Computed values

1. Fe₂SbTe [No. 187]: PBEsol near-Fermi-level density of states (DOS, window half-width ≈ 0.2 eV) 0.785 states/eV per atom, ⟨v_F⟩ 3.445 10⁵ m/s, spin polarization around the Fermi energy -19.06 %, largest atomic spin magnetic moment 1.238 μ_B
2. In₂Cu [No. 38], under 0.5 GPa: PBEsol longest In bond length in the first coordination shell 3.293 angstrom, relative volume variation -0.893 %
3. CrTi₂N₃ [No. 164]: LDA total magnetic moment per atom 0.35 μ_B/atom
4. cubic AgRb₂SbCl₆: r2SCAN hole conductivity effective mass (directional harmonic mean) 0.386 m_0
5. NiCo₂Rh [No. 25]: r2SCAN (remark: doubtful: it includes the strain energy of another functional's geometry) heat of formation 0.00 eV atom⁻¹
6. Pt₂SSe₃ [No. 12]: optB88-vdW (remark: doubtful: it relaxed to a cell whose proportions differ from the given one's by over 8%) calculated band gap E_g 0.00 eV
7. InScN₂ [No. 166]: PBEsol (remark: without LO-TO splitting) ω_max(Γ) 575 1/cm
8. Pt₃NiSi₄ [No. 6], biaxially strained by +1% in the (100) plane: PBE mean atomic volume 14.8 Å³/atom
9. Bi₂AlGa [No. 8]: MACE-MPA-0 (machine-learned potential) lowest Γ-point phonon frequency excluding acoustic modes (imaginary reported as negative) 33.81 1/cm
10. Si₂GeO₆ [No. 21], biaxially strained by -2% in the (010) plane: r2SCAN E(ε) − E(0) 7.128 meV per atom, mean biaxial stress (tension positive) -3.775 GPa
11. copper(I) oxide (Cu₂O) [No. 224], biaxially strained by +2.4% in the (110) plane: PBE E(ε) − E(0) 2.276 meV per atom, mean biaxial stress (tension positive) 1.229 GPa
12. alpha2-GaTi₃: PBEsol (remark: doubtful) near-Fermi-level density of states (DOS, window half-width ≈ 0.2 eV) 0.742 states/eV per atom
13. Al₂PAs [No. 8]: MACE-MPA-0 (machine-learned potential) heat of formation -0.56 eV atom⁻¹
14. B2 cobalt aluminide [No. 221]: LDA bulk modulus 209 GPa [lab value: bulk modulus 162 GPa (CsCl type)]
15. GaSbPAs [R3m]: PBEsol mean atomic volume 26.6 Å³/atom
16. Cu₄CdS₅ [No. 160]: PBEsol near-Fermi-level density of states (DOS, window half-width ≈ 0.2 eV) 0.723 states/eV per atom
17. Al₂InF₉ [No. 123], under 6 GPa: PBE calculated band gap E_g 5.14 eV
18. TiSiN₂O [No. 4]: LDA mean atomic volume 13.8 Å³/atom
19. Nb₃TiCN₃ [No. 123]: r2SCAN heat of formation -1.22 eV atom⁻¹
20. niobium arsenide (NbAs) [No. 109]: PBE (remark: doubtful) Voigt–Reuss–Hill shear modulus 73.66 GPa, aggregate Young's modulus Y (VRH) 191.8 GPa, elastic stiffness constant C11 257.9 GPa, elastic stiffness constant C12 143.8 GPa, elastic stiffness constant C13 116.3 GPa, elastic stiffness constant C33 202.0 GPa
21. Nb₂LiNaO₆ [No. 146], +3% uniaxial strain parallel to [0001]: WC (remark: doubtful: the result may have an error that comes from the set-up or the analysis) electron band mass 1.59 m_0
22. Ti₃TaO₈ [No. 21]: SevenNet-0 (machine-learned potential) lowest Γ-point phonon frequency excluding acoustic modes (imaginary reported as negative) 91.13 1/cm
23. HfBi₂BaO₆ [No. 155]: PBE mean atomic volume 17.7 Å³/atom
24. 3R-MoS2 [R3m]: LDA (remark: without LO-TO splitting) ω_max(Γ) 469 1/cm [lab value: MoS2 (P63/mmc): highest zone-centre phonon 470 cm⁻¹ (300 K, infrared reflectivity)]